DFT results

Crystal & Space group & Method & Remark & Result & experimental value \\
\hline
rhombohedral In$_3$VO$_6$ & No. 148 & r2SCAN meta-GGA & the magnetic order is undecided & largest atomic magnetic moment 1.53 μ_B; μ_0M_s 0.00 T; energy by which FM order is favored over the best competing order 0.0 meV per magnetic atom & - \\
stillwellite-(Ce) (CeSiBO$_5$) & - & r2SCAN+rVV10 & the magnetic order is undecided & largest atomic magnetic moment 0.95 μ_B; μ_0M_s 0.13 T; energy by which FM order is favored over the best competing order 0.0 meV per magnetic atom & - \\
monoclinic Mn$_2$Ge$_3$O$_8$ & No. 12 & r2SCAN+U & - & largest atomic magnetic moment 4.19 μ_B; μ_0M_s 0.00 T; energy by which FM order is favored over the best competing order -3 meV per magnetic atom & - \\
monoclinic LiNb$_7$O$_{12}$ & No. 14 & r2SCANh & - & largest atomic magnetic moment 0.31 μ_B; μ_0M_s 0.00 T; energy by which FM order is favored over the best competing order -32 meV per magnetic atom & - \\
NaLa2RuO6 & P21/c & r2SCAN meta-GGA & - & largest atomic magnetic moment 1.58 μ_B; μ_0M_s 0.00 T; energy by which FM order is favored over the best competing order -9 meV per magnetic atom & ordered moment 1.87 μB (monoclinic double perovskite, for Ru, 4 K, neutron powder diffraction) \\
orthorhombic NbTcAl & No. 38 & r2SCAN meta-GGA & the magnetic order is undecided & largest atomic magnetic moment 0.19 μ_B; μ_0M_s 0.03 T; absolute value of the spin polarization at E$_F$ 3 %; energy by which FM order is favored over the best competing order 0.0 meV per magnetic atom & - \\
rhombohedral Mg$_2$ScCr$_3$S$_8$ & No. 166 & r2SCAN+rVV10 & - & largest atomic magnetic moment 2.78 μ_B; μ_0M_s 0.00 T; energy by which FM order is favored over the best competing order -3 meV per magnetic atom & - \\
LaFeGe3 & I4mm & r2SCAN meta-GGA & - & largest atomic magnetic moment 1.71 μ_B; μ_0M_s 0.14 T; absolute value of the spin polarization at E$_F$ 6 %; energy by which FM order is favored over the best competing order 47 meV per magnetic atom & - \\